{"compound": "Hf3Zr2S4Se6", "system": "sheet", "method": "r²SCAN", "calculated maximum bandgap in the neighbourhood of the Fermi energy [eV]": 1.052, "calculated energy gap between occupied and unoccupied states [eV]": 1.052}
{"compound": "monoclinic Cu2 S2 Se2 Si1 Zn1", "space_group": "#5", "system": "Hg-on-Cu substitution, 1 in 8", "method": "optB86b-vdW", "calculated maximum bandgap in the neighbourhood of the Fermi energy [eV]": 0.599, "calculated energy gap between occupied and unoccupied states [eV]": 0.000}
{"compound": "rhombohedral Hg1 K2 P2 Rb2", "space_group": "#166", "system": "Al-on-Hg substitution, 1 in 4", "method": "HSE", "calculated maximum bandgap in the neighbourhood of the Fermi energy [eV]": 0.816, "largest single-site spin moment (m_max) [μB]": 0.016}
{"compound": "SnC2O4", "space_group": "C2/c", "method": "RS-DDH", "calculated maximum bandgap in the neighbourhood of the Fermi energy [eV]": 4.825, "calculated energy gap between occupied and unoccupied states [eV]": 4.825}
{"compound": "monoclinic P6 Pt4 Sr1", "space_group": "#15", "method": "optPBE-vdW", "calculated maximum bandgap in the neighbourhood of the Fermi energy [eV]": 0.363, "calculated energy gap between occupied and unoccupied states [eV]": 0.363}
{"compound": "rhombohedral In1 O6 Rh1 Sr3", "space_group": "#167", "system": "Ni-on-Rh substitution, 1 in 4", "method": "r2SCAN+rVV10", "remark": "doubtful: the run may have ended in a false, metastable or unconverged electronic or spin state", "calculated maximum bandgap in the neighbourhood of the Fermi energy [eV]": 1.877, "calculated energy gap between occupied and unoccupied states [eV]": 0.000}
{"compound": "orthorhombic F1 H4 K5", "space_group": "#71", "method": "HLE16", "calculated maximum bandgap in the neighbourhood of the Fermi energy [eV]": 5.205, "calculated energy gap between occupied and unoccupied states [eV]": 5.205}
{"compound": "MgZn4O5", "space_group": "R3m", "system": "N substituting for O (site 2 of 5), 1 in 20", "measured": "Zn0.8Mg0.2O (alloy, wurtzite, P63mc): optical gap = 3.75 eV (film, 300 K, nominal composition, Mg fraction 0.1725 by EDX, Tauc plot of absorption)", "method": "BEEF-vdW", "calculated maximum bandgap in the neighbourhood of the Fermi energy [eV]": 1.044, "calculated energy gap between occupied and unoccupied states [eV]": 0.000}
{"compound": "monoclinic Ag1 Cl3 Na2", "space_group": "#12", "system": "Zn-on-Ag substitution, 1 in 5", "method": "r²SCAN", "calculated maximum bandgap in the neighbourhood of the Fermi energy [eV]": 1.807, "calculated energy gap between occupied and unoccupied states [eV]": 0.470}
{"compound": "In7GaTe3Se5", "space_group": "P3m1", "system": "neutral Se vacancy (site 1 of 5), 48-atom cell", "method": "HSE06+D3(BJ)", "calculated maximum bandgap in the neighbourhood of the Fermi energy [eV]": 0.682, "calculated energy gap between occupied and unoccupied states [eV]": 0.682}
{"compound": "orthorhombic B2 Cs1 O6 Ta1", "space_group": "#31", "system": "Re-on-Ta substitution, 1 in 4", "method": "r²SCAN", "calculated maximum bandgap in the neighbourhood of the Fermi energy [eV]": 1.992, "calculated energy gap between occupied and unoccupied states [eV]": 0.000}
{"compound": "orthorhombic F1 H2 O1 Rb1", "space_group": "#62", "system": "Cl-on-F substitution, 1 in 8", "method": "HSE", "calculated maximum bandgap in the neighbourhood of the Fermi energy [eV]": 6.755, "calculated energy gap between occupied and unoccupied states [eV]": 6.755}
{"compound": "scheelite lanthanum niobate", "system": "Rh-on-Nb substitution, 1 in 8", "measured": "LaNbO4 (C2/c): optical gap = 4.35 eV (from a fit that allows for excitons, at an unstated temperature, by diffuse reflectance, on a powder)", "method": "DD-r2SCANH", "remark": "doubtful", "calculated maximum bandgap in the neighbourhood of the Fermi energy [eV]": 3.520}
{"compound": "trigonal ordered Ge0.25Si0.75", "space_group": "#157", "method": "HSE", "calculated maximum bandgap in the neighbourhood of the Fermi energy [eV]": 1.120, "calculated energy gap between occupied and unoccupied states [eV]": 1.120}
{"compound": "dugganite-type Pb3Zn3V2TeO14", "system": "Bi-on-Pb substitution, 1 in 6", "measured": "undoped Pb3Zn3V2TeO14 (trigonal, P321): band gap = 3.68 eV", "method": "GGA-PBEsol", "calculated maximum bandgap in the neighbourhood of the Fermi energy [eV]": 2.666, "calculated energy gap between occupied and unoccupied states [eV]": 0.000}
{"compound": "monoclinic Br2 Cl2 Hf1", "space_group": "#13", "system": "Bi-on-Hf substitution, 1 in 6", "method": "r2SCAN+rVV10", "calculated maximum bandgap in the neighbourhood of the Fermi energy [eV]": 3.399, "calculated energy gap between occupied and unoccupied states [eV]": 0.125}
{"compound": "triclinic polonium tetraiodide", "space_group": "#2", "system": "Br-on-I substitution (2-fold site), 1 in 24", "method": "rVV10", "calculated maximum bandgap in the neighbourhood of the Fermi energy [eV]": 1.240, "calculated energy gap between occupied and unoccupied states [eV]": 1.240}
{"compound": "triclinic Cs2 Fe2 I7 Te1", "space_group": "#1", "system": "middle pair", "method": "HSE", "remark": "not the ground state; doubtful: the run may have ended in a false, metastable or unconverged electronic or spin state", "calculated maximum bandgap in the neighbourhood of the Fermi energy [eV]": 0.973, "calculated energy gap between occupied and unoccupied states [eV]": 0.973, "net spin magnetisation per cell [μB]": 18, "largest single-site spin moment (m_max) [μB]": 3.902}
{"compound": "kesterite copper zinc germanium sulfide", "system": "Si-on-Zn substitution, 1 in 5", "measured": "undoped Cu2ZnGeS4 (kesterite, I-4): band gap = 1.85 eV (direct)", "method": "HSE", "calculated maximum bandgap in the neighbourhood of the Fermi energy [eV]": 1.358, "calculated energy gap between occupied and unoccupied states [eV]": 0.000}
{"compound": "BaWO4", "space_group": "C2/c", "system": "Se substituting for W, 1 in 4", "method": "DD-RSH-CAM", "calculated maximum bandgap in the neighbourhood of the Fermi energy [eV]": 8.549, "calculated energy gap between occupied and unoccupied states [eV]": 8.549}
{"compound": "monoclinic Bi2 O12 S3", "space_group": "#15", "system": "Ag-on-Bi substitution, 1 in 4", "method": "HSE", "calculated maximum bandgap in the neighbourhood of the Fermi energy [eV]": 4.334, "calculated energy gap between occupied and unoccupied states [eV]": 0.850}
{"compound": "monoclinic ordered Mg0.25Zn0.75O", "space_group": "#11", "measured": "Mg0.25Zn0.75O (alloy, P63mc): band gap = 3.83 eV (film, optical absorption)", "method": "mBJ", "calculated maximum bandgap in the neighbourhood of the Fermi energy [eV]": 3.502, "calculated energy gap between occupied and unoccupied states [eV]": 3.502}
{"compound": "monoclinic Ba6 S5 Te1", "space_group": "#12", "system": "neutral S vacancy (site 3 of 3), 36-atom cell", "method": "HSE", "remark": "doubtful: the moment doesn't fit the electron count, so bands are partly filled on this k-mesh", "calculated maximum bandgap in the neighbourhood of the Fermi energy [eV]": 1.639, "calculated energy gap between occupied and unoccupied states [eV]": 0.000, "net spin magnetisation per cell [μB]": 0.976, "largest single-site spin moment (m_max) [μB]": 0.028}
{"compound": "Ba3V2O8", "space_group": "R-3m", "system": "Y substituting for V, 1 in 4", "measured": "undoped Ba3V2O8 (R-3m): band gap = 3.8 eV (powder, diffuse reflectance)", "method": "HISS", "calculated maximum bandgap in the neighbourhood of the Fermi energy [eV]": 5.396, "calculated energy gap between occupied and unoccupied states [eV]": 5.396}
{"compound": "triclinic Ag1 Br2 Ga1 I2", "space_group": "#1", "system": "neutral Ga-on-Ag antisite, 30-atom cell", "method": "RS-DDH+SOC", "calculated maximum bandgap in the neighbourhood of the Fermi energy [eV]": 4.432, "calculated energy gap between occupied and unoccupied states [eV]": 4.432}
{"compound": "orthorhombic Ca1 Ge2 O5", "space_group": "#55", "system": "P-on-O substitution (site 4 of 4), 1 in 20", "method": "PBEsol0", "calculated maximum bandgap in the neighbourhood of the Fermi energy [eV]": 2.417, "calculated energy gap between occupied and unoccupied states [eV]": 2.417, "net spin magnetisation per cell [μB]": 1, "largest single-site spin moment (m_max) [μB]": 0.421}
{"compound": "hexagonal Ba1 Mo6 Te6", "space_group": "#174", "system": "neutral Te vacancy (site 1 of 2), 26-atom cell", "method": "HISS", "calculated maximum bandgap in the neighbourhood of the Fermi energy [eV]": 0.336, "calculated energy gap between occupied and unoccupied states [eV]": 0.336}
{"compound": "Cu3NbS3Se", "space_group": "R3m", "system": "Mg substituting for Cu, 1 in 12", "method": "HSE", "calculated maximum bandgap in the neighbourhood of the Fermi energy [eV]": 1.678, "calculated energy gap between occupied and unoccupied states [eV]": 0.333, "net spin magnetisation per cell [μB]": 1, "largest single-site spin moment (m_max) [μB]": 0.500}
{"compound": "monoclinic Hg6 Se1 Te5", "space_group": "#3", "method": "LC-ωPBE", "calculated maximum bandgap in the neighbourhood of the Fermi energy [eV]": 5.899, "calculated energy gap between occupied and unoccupied states [eV]": 5.899}
{"compound": "monoclinic Bi1 La3 O3", "space_group": "#12", "system": "Hf-on-La substitution (site 1 of 3), 1 in 18", "method": "HSE", "calculated maximum bandgap in the neighbourhood of the Fermi energy [eV]": 0.764, "calculated energy gap between occupied and unoccupied states [eV]": 0.764, "net spin magnetisation per cell [μB]": 1, "largest single-site spin moment (m_max) [μB]": 0.064}
{"compound": "triclinic Cd3 Mg3 S2 Te4", "space_group": "#1", "system": "neutral Mg vacancy (site 3 of 3), 36-atom cell", "method": "HSE", "remark": "doubtful: the run may have ended in a false, metastable or unconverged electronic or spin state", "calculated maximum bandgap in the neighbourhood of the Fermi energy [eV]": 1.578, "calculated energy gap between occupied and unoccupied states [eV]": 0.265}
{"compound": "β-gallium(II) sulfide", "measured": "band gap = 2.5 eV", "method": "r2SCAN+rVV10+SOC", "calculated maximum bandgap in the neighbourhood of the Fermi energy [eV]": 1.903, "calculated energy gap between occupied and unoccupied states [eV]": 1.903}